{"formula": "B1 lead(II) telluride", "xc": "r2SCAN+D3", "longitudinal velocity of sound [km/s]": 3.14, "transverse sound speed cT [km/s]": 1.84, "Debye temperature [K]": 178, "expt.": "longitudinal speed of sound 2910 m/s (rock-salt, ultrasonic), transverse speed of sound 1610 m/s (rock-salt, ultrasonic), Debye temperature 125 K (cubic, single crystal)"}
{"formula": "cubic BaF2", "sg": "Fm-3m", "xc": "vdW-DF3-opt2", "polycrystalline shear modulus G [GPa]": 24.9, "E_iso [GPa]": 65.6, "aggregate Poisson's ratio": 0.318, "elastic modulus C11 [GPa]": 92.8, "elastic modulus C12 [GPa]": 43.8, "elastic modulus C13 [GPa]": 43.8, "expt.": "shear modulus 25.1 GPa (fluorite), Young's modulus 65.3 GPa (single crystal, in the (111) plane, from single-crystal elastic compliances), Poisson's ratio 0.309 (298 K, Hill average of single-crystal elastic constants), C11 91.1 GPa (single crystal, 300 K), C12 40 GPa"}